Simulation summary

Formula; Space group; Case; lab value; Theory; Remark; Theoretical E_g [eV]
(110)-oriented tetragonal Y3ScAl4 surface; No. 123; 4.9 Å thick film; -; HSEsol; -; 0.00
orthorhombic Sc2HfNiCu2Al3; No. 38; -; -; HSE; -; 0.00
rhombohedral Sc2Te3; No. 148; -; -; SCAN+rVV10; -; 0.50
tetragonal Ta4NbW5; No. 123; -; -; HSE; -; 0.00
Ta4WMo; P4/mmm; (110) surface, 9.1 Å film; -; HSE; -; 0.00
Y4PdAg2Ga; R-3m; (10-10) surface, 4.3 Å film; -; HISS; -; 0.00
(100)-oriented tetragonal LaIrRhSb2 surface; No. 129; 9.1 Å thick film; -; HSE; -; 0.00
MnPdTe2; R3m; -; -; rVV10; -; 0.00
tetragonal Sr5Ca; No. 123; -; -; HSE; -; 0.00
pilsenite (Bi4Te3); -; (11-20) surface, 11.2 Å thick film; -; r²SCAN; -; 0.00
(101)-oriented tetragonal ZrMnGe2 surface; No. 129; 10.4 Å thick film; -; HISS; -; 0.00
YScZnIn; F-43m; (110) surface, 5.0 Å film; -; HSE; -; 0.00
Ru2Ir2Co; Immm; -; -; GGA-PBEsol; -; 0.00
monoclinic Hf2Zr2CoRuSi4; No. 8; -; -; mBEEF; -; 0.00
hexagonal Ni3In; -; -; band gap = 0 eV (a metal, no gap); HSE12s; -; 0.00
Li2TlAsS4; I-42m; (100) surface, 9.9 Å film; -; HSE; -; 2.76
monoclinic Pt2Pd8Bi; No. 12; -; -; HSE; -; 0.00
(100)-oriented tetragonal SrNiGa3 surface; No. 107; 8.5 Å thick film; -; HSE12s; -; 0.00
(101)-oriented tetragonal Ti4CrGe3 surface; No. 140; 8.8 Å thick film; -; GGA-PBEsol; -; 0.00
orthorhombic Ga2BN2P; No. 44; -; -; PBEsol+D3; -; 1.19
(0001)-oriented rhombohedral PtPd3Bi8 surface; No. 148; 11.7 Å thick film; -; MS-PBEl; -; 0.00
L12 Pt3Ag; Pm-3m; (311) surface, 7.1 Å film; -; HSE; -; 0.00
(001)-oriented orthorhombic Hf3CoGe2 surface; No. 62; 15.4 Å thick film; -; HSE; -; 0.00
(10-10)-oriented trigonal KRhSe2 surface; No. 164; 16.5 Å thick film; -; GGA-PBEsol; -; 0.38
monoclinic WMo3ReS10; No. 8; -; -; r²SCAN+D3(BJ)-ATM; -; 0.00
monoclinic Zr2NbSe6; No. 12; 2D slab, N = 2 layers; -; r²SCAN+D3(BJ); -; 0.00
(11-20)-oriented rhombohedral SnGe8C surface; No. 160; 7.9 Å thick film; -; HSE; -; 0.18
trigonal CaMgS2O8; No. 164; -; -; DD-r²SCANH; -; 10.32
Sr2SiO4; Fddd; (010) surface, 5.1 Å film; -; r²SCAN; -; 3.20
(010)-oriented orthorhombic Rb2TiF5 surface; No. 71; 9.5 Å thick film; -; HSE; doubtful; 0.44
Cd2BiSbO6; R3; -; -; DD-RSH-CAM; -; 3.64
(10-10)-oriented hexagonal YRhZn surface; No. 189; 6.1 Å thick film; -; MS-PBEl; -; 0.00